First-principles data

| Compound | Space group | Case | Theory | Remark | Result |
|---|---|---|---|---|---|
| tetragonal Be4Si3C5 | I-4m2, No. 119 | - | r2SCAN | - | crystal density 2.92 g cm⁻³; E_compound − E_competing phases 87 meV atom⁻¹; E_coh per atom 5.80 eV per atom |
| orthorhombic MgBe2S3 | Cmc2_1, No. 36 | P(S) center | r²SCAN+rVV10, against HSE06's band edges | - | donor CTL below the CB minimum 3.75 eV; EA − EV 1.71 eV; ionisation energy of the defect's deepest level with respect to the closer band edge 1.71 eV; acceptor PL peak energy 2.86 eV; classical energy barrier to non-radiative capture at the defect 4.11 eV |
| tetragonal BaMn3Co8Sn5 | P4/mmm, No. 123 | - | r2SCAN | the magnetic order is undecided | maximum on-site magnetic moment 3.39 Bohr magnetons; magnetization 0.00 T; spin polarization ratio at the Fermi energy (absolute value) 0.00 %; energy by which FM order is favored over the best competing order -1 meV per magnetic atom |
| monoclinic SrCaBe2O4 | P2_1, No. 4 | - | r²SCAN+rVV10 | - | crystal density 4.00 g cm⁻³; E_coh per atom 5.96 eV per atom |
| Dy2MgGeO6 | P21/c | - | HSE06 | - | volume 10.9 A^3/atom |
| Cd4ZnBe3S8 | P-4 | - | r²SCAN+rVV10 | - | crystal density 4.23 g cm⁻³; E_compound − E_competing phases 28 meV atom⁻¹; E_coh per atom 3.66 eV per atom |
| Ba3Sr3Cu6Mn4O8S6 | P1 | element: Cu, temperature: 600, vacancies: 0 | PET-OMat corrected by r²SCAN+U, by classical dynamics | - | log₁₀ Cu tracer diffusivity (or upper bound) in the defect-free crystal at 600 K from MD with a DFT-corrected potential -5.08 cm²/s; Arrhenius activation energy of copper diffusivity in the pristine bulk crystal from MD simulations using a DFT-corrected machine-learning potential 0.13 eV |
| orthorhombic Bi2Mg5NiO9 | Aem2, No. 39 | element: O, temperature: 1200, vacancies: 2 | PET-OMat corrected by r²SCAN+U, by classical dynamics | - | log10 O self-diffusivity (or upper limit) in MD simulations with a DFT-corrected force field at T = 1200 K and 2% O-site vacancy concentration -5.59 cm²/s; log₁₀ of the 1200 K O ionic conductivity σ (O vacancy fraction 2%, may be an upper limit) -0.29 log₁₀ of S/cm; activation energy of oxygen self-diffusion with 2% vacancies on the oxygen sublattice from molecular dynamics with a DFT-corrected interatomic potential 0.39 eV |
| orthorhombic ordered Mg0.25Cd0.75S | Pmn2_1, No. 31 | - | HSE06 | - | calculated direct gap Eg^dir 2.79 eV; calculated band gap including spin-orbit coupling 2.77 eV |
| tetragonal BeZnGe2As4 | I-42m, No. 121 | - | r²SCAN+rVV10 | - | rigidity modulus 51 GPa; E 125 GPa |
| tetragonal LiInZr2S6 | I4_1/amd, No. 141 | (1 0 1) surface plane | r²SCAN+rVV10 | may be polar | specific surface energy 0.75 J m⁻² |
| trigonal Zn2NiRe2TeO14 | P-3, No. 147 | - | r²SCAN+rVV10 | - | volume 12.5 A^3/atom |
| tetragonal Ba2AgWO6 | I4/m, No. 87 | - | r²SCAN+U | the magnetic order is undecided | maximum on-site magnetic moment 0.35 Bohr magnetons; magnetization 0.06 T; spin polarization ratio at the Fermi energy (absolute value) 45 %; energy by which FM order is favored over the best competing order 0.0 meV per magnetic atom |
| Ta3C2 | R-3m | (01-18) surface | r2SCAN | - | specific surface energy 2.61 J m⁻² |
| tetragonal V6TcRu | I4/mmm, No. 139 | - | r2SCAN | - | rigidity modulus 103 GPa; E 271 GPa |
| tetragonal BaSr2AlO4F | I4/mcm, No. 140 | - | an estimate of Ce³⁺'s light (PBEsol ΔSCF and a learned potential's force constants) | - | estimated Stokes shift of the Ce³⁺ emission 0.16 eV; predicted full width at half maximum of each of the two Ce³⁺ emission sub-bands at 300 K 163 meV |
| rhombohedral KTlO2 | R-3m, No. 166 | (10-14) surface plane | r2SCAN | - | specific surface energy 0.44 J m⁻² |
| orthorhombic CaHfO3 | - | - | r2SCAN | - | rigidity modulus 101 GPa; E 253 GPa |
| hexagonal Zr3Mn3Sn2Si | P-62m, No. 189 | - | r2SCAN | - | crystal density 6.89 g cm⁻³; E_compound − E_competing phases 15 meV atom⁻¹; E_coh per atom 4.73 eV per atom; N(EF) 0.46 per eV per atom |
| MgGeO3 ilmenite | - | - | r2SCAN | - | rigidity modulus 108 GPa; E 271 GPa |
| tetragonal Rb2PtSnSe4 | I4/mcm, No. 140 | - | r²SCAN+rVV10 | - | total magnetic moment per atom 0.00 μB/atom |
| triclinic BiMg8RhSn14O40 | P1, No. 1 | - | HSE06 | - | volume 12.9 A^3/atom |
| trigonal BaCa2Cl6 | P-31m, No. 162 | - | HSE06 | - | calculated direct gap Eg^dir 7.01 eV |
| rhombohedral ScThN2 | R-3m, No. 166 | - | r2SCAN | - | crystal density 8.80 g cm⁻³; E_coh per atom 6.68 eV per atom; N(EF) 0.272 per eV per atom |
| monoclinic LiNi3Mo4O16 | P2, No. 3 | - | r2SCAN | - | volume 10.4 A^3/atom |
| orthorhombic Sr4Bi6O13 | Amm2, No. 38 | - | r²SCAN+rVV10 | - | volume 17.4 A^3/atom |
| triclinic Zr2Fe3Ni | P1, No. 1 | (0 0 1) surface plane | r2SCAN | - | specific surface energy 2.17 J m⁻² |
| monoclinic In2W2O7 | P2_1/c, No. 14 | - | r2SCAN | - | volume 15.4 A^3/atom |
| hexagonal W3OsC2 | P-6m2, No. 187 | - | r2SCAN | - | calculated electronic band gap 0.00 eV |
| tetragonal NaBaHfSbO6 | P4_2/nnm, No. 134 | - | HSE06 | - | calculated direct gap Eg^dir 5.34 eV; crystal density 6.95 g cm⁻³; E_compound − E_competing phases 24 meV atom⁻¹ |
| triclinic GdHf6TaO16 | P1, No. 1 | - | r2SCAN | - | volume 11.8 A^3/atom |
| orthorhombic YPdIn2 | Cmcm, No. 63 | (1 1 2) surface plane | r2SCAN | - | E_vac − EF 4.03 eV |